PBEsol gives Ni4MnAl3 [Im-3m] (remark: not the ground state) a magnetic moment per atom of 0.48 Bohr magnetons per atom.
PBE+D3(BJ) gives a free-standing 2D crystal of monoclinic Bi2Sb2STe5 [Pm] (1 layer) a formation enthalpy of -0.12 eV/atom.
PBE predicts that the neutral point defect In(P) (site 2 of 4) in monoclinic Ga4InP4Sb [Cm] (30-atom cell, from the pure elements) (remark: doubtful) has a formation energy E_f of 2.43 eV.
As measured, Mg0.5Zn0.5O (alloy, P63mc) has a band gap of 4.5 eV (film). HSE06@PBE predicts that monoclinic ordered Mg0.5Zn0.5O [Cm] (under -2% of biaxial strain in the (10-10) plane) has a calculated width of the largest electronic gap close to EF of 3.477 eV and a calculated gap between the highest occupied and lowest unoccupied levels of 3.477 eV.
LDA (VWN) predicts that the neutral point defect V(Rh) in B2 RhSc (32-atom cell) has a calculated gap between the highest occupied and lowest unoccupied levels of 0.000 eV.
r2SCAN gives monoclinic Au2Pt3Ag(100) [C2] (9.3 Å film) an E_surf of 1.21 J m⁻².
PBE gives tetragonal SnTiSr2O6(100) [I4/m] (11.3 Å film) a mean nearest-neighbour distance of 2.061 Å, a height difference between the highest and lowest nuclei in the film of 10.77 Å and a shortest interatomic distance of 1.766 Å.
PBE gives the (010) surface of PtPdGeSi [Pmc21] (12.3 Å film) a mean nearest-neighbour distance of 2.437 Å, a height difference between the highest and lowest nuclei in the film of 11.01 Å and a shortest interatomic distance of 2.350 Å.
r²SCAN+rVV10 predicts that L12 GaFe3(111) [Pm-3m] (8.3 Å film) has a density of states N(E) averaged over approximately EF ± 0.2 eV of 0.626 states/eV per atom, a spin polarization near the Fermi level of -65.11 % and a maximum spin magnetic moment on a single atom of 2.793 μ_B.
PBEsol predicts that Cr substituting for Ni (site 3 of 3) in Rb4Pd3Ni3S8 [C2] (1 in 6) has a net magnetic moment of the simulation cell (spin only) of 4 μ_B and a maximum spin magnetic moment on a single atom of 3.449 μ_B.
r²SCAN+rVV10 gives rhombohedral Hf2CdCuO6 [R3] a maximum spin magnetic moment on a single atom of 0.675 μ_B.
PBEsol predicts that a neutral Ti-on-Hf antisite in Ti2HfCN2 [I4mm] (30-atom cell, from the pure elements) has a formation energy E_f of 0.17 eV.
WC gives the point defect Se(N) in ferroelectric sodium nitrite (1 in 8) a net magnetic moment of the simulation cell (spin only) of 1 μ_B and a maximum spin magnetic moment on a single atom of 0.239 μ_B.
HSE06@PBE gives scheelite-type PWO(001) [I4_1/a] (12.3 Å film) an ionization energy of 8.24 eV.
Measurements on Se (phase not stated) find a bulk modulus of 9.1 GPa (298 K, isothermal). LDA predicts that monoclinic selenium [C2] (remark: doubtful: it relaxed to a cell whose proportions differ from the given one's by over 8%) has a B0 of 39 GPa.
HSE06 predicts that trigonal InAlGaP3(11-20) [P3m1] (9.9 Å film) has a calculated lowest direct bandgap of 1.993 eV.
PW91 gives the point defect Ag(Cu) (site 1 of 2) in Cu3Ti-type SnCu3 (16.7% Ag) a density of states N(E) averaged over approximately EF ± 0.4 eV of 0.253 states/eV per atom.
r²SCAN+SOC gives rock-salt zirconium mononitride(001) [Fm-3m] (9.1 Å film) an E_surf of 1.62 J m⁻².
PBE+D3(BJ) predicts that a free-standing 2D crystal of tetragonal SnCuO2 [P4mm] (1 layer) has a formation enthalpy of -0.69 eV/atom.
PET-OMAD-S (machine-learned potential) gives monoclinic Ga4InP3As2 [Cm] a minimum optical phonon frequency ω_min at the Γ point (imaginary modes negative) of 51.35 cm^-1.
LDA predicts that trigonal CSi2(11-20) [P3m1] (6.4 Å film) (remark: doubtful: it includes the strain energy of another functional's geometry) has an E_surf of 1.66 J m⁻².
Measurements on AlN (phase not stated) find a band gap of 6.2 eV (extrapolated to 0 K, Varshni fit). HSEsol predicts that AlN [Fm-3m] has a calculated band-gap energy of 5.98 eV.
HSE06@PBE predicts that trigonal Ga2In2S3Se [P3m1] (under +1.5% of biaxial strain in the (0001) plane) has a calculated width of the largest electronic gap close to EF of 1.298 eV and a calculated gap between the highest occupied and lowest unoccupied levels of 1.298 eV.
PBEsol predicts that the (001) surface of NaSbO2 [C2/c] (4.4 Å film) has an electron affinity of 2.52 eV.
PBEsol predicts that Ge substituting for Al in alpha-NaAlO2 [R-3m] (1 in 16) has a ΔE_sub of 5.75 eV.
PBE predicts that rhombohedral NiCoSi4(11-20) [R-3m] (5.7 Å film) has a density of states N(E) averaged over approximately EF ± 0.2 eV of 0.589 states/eV per atom.
PBE predicts that rhombohedral ScNaSTe [R3m] has a B0 of 41 GPa.
In experiments on bulk MgO (Fm-3m), the band gap is 7.7 eV (approximate). HSEsol predicts that cubic magnesia(110) [Fm-3m] (4.5 Å film) has a calculated band-gap energy of 2.59 eV.
TPSS predicts that the neutral point defect V(Ba) in tetragonal BST50 [I4mm] (40-atom cell) has a net magnetic moment of the simulation cell (spin only) of 0.027 μ_B and a maximum spin magnetic moment on a single atom of 0.052 μ_B.
PBE gives orthorhombic ordered Zr0.5Ti0.5Si(010) [Pmn2_1] (13.5 Å film) a mean nearest-neighbour distance of 2.523 Å, a height difference between the highest and lowest nuclei in the film of 11.97 Å and a shortest interatomic distance of 2.417 Å.
PBEsol predicts that the (10-10) surface of C14 Laves phase CaLi2 [P63/mmc] (15.9 Å film) has a work function Φ of 2.89 eV.
PBE gives Fe [Fm-3m] (remark: doubtful) a density of states N(E) averaged over approximately EF ± 0.4 eV of 1.631 states/eV per atom.